| formula | symmetry | case | theory | volume per atom [Å³/atom] | experiment |
|---|---|---|---|---|---|
| akimotoite (MgSiO3) | R-3 | - | rigid-ion Morse (force field) | 9.3 | volume = 8.75 Å³/atom (diffraction) |
| alpha-Sc | - | - | DFT-PBEsol | 23.7 | volume = 25.00 Å³/atom (diffraction) |
| YCd | Pm-3m | - | PET-OMAD-S (machine-learned potential) | 25.1 | volume = 25.72 Å³/atom (diffraction) |
| GaP | - | - | r2SCAN+D4 | 20.0 | volume = 20.24 Å³/atom (diffraction) |
| delafossite YCuO2 | R-3m, No. 166 | - | DFT (LDA) | 14.7 | - |
| Pd | - | P = 10 GPa | EAM (force field) | 14.1 | Pd (Fm-3m) at ambient pressure: volume = 14.71 Å³/atom (diffraction) |
| Au | - | (110) biaxial strain, ε = +3% | DFT (r2SCAN) | 18.0 | unstrained Au (Fm-3m): volume = 16.96 Å³/atom (diffraction) |
| hexagonal TiB2 | - | - | DFT-PBEsol | 8.4 | volume = 8.59 Å³/atom (diffraction) |
| antifluorite Na2S | Fm-3m, No. 225 | P = 3 GPa | PET-MAD-S 1.6 (machine-learned potential) | 21.1 | Na2S (Fm-3m) at ambient pressure: volume = 23.39 Å³/atom (diffraction) |
| ordered ZnSe0.5Te0.5 | P-4m2, No. 115 | under uniaxial strain of +2% in the [001] direction | Stillinger-Weber (force field) | 25.8 | - |
| Al3BAs4 | P-43m, No. 215 | - | PET-OMAD-S (machine-learned potential) | 20.4 | - |
| rock-salt ScSb | Fm-3m | - | PBE+SOC | 25.7 | volume = 25.14 Å³/atom (diffraction) |
| Al | - | under uniaxial strain of +1% in the [001] direction | DFT (r2SCAN) | 16.0 | unstrained Al (Fm-3m): volume = 16.60 Å³/atom (diffraction) |
| rock-salt HfB | Fm-3m | - | DFT (r2SCAN) | 14.0 | - |
| Y2C | R-3m, No. 166 | - | PET-OMAD-S (machine-learned potential) | 22.2 | volume = 22.71 Å³/atom (diffraction) |
| GaAs | - | P = 6 GPa | DFT-PBEsol | 21.1 | GaAs (F-43m) at ambient pressure: volume = 22.59 Å³/atom (diffraction) |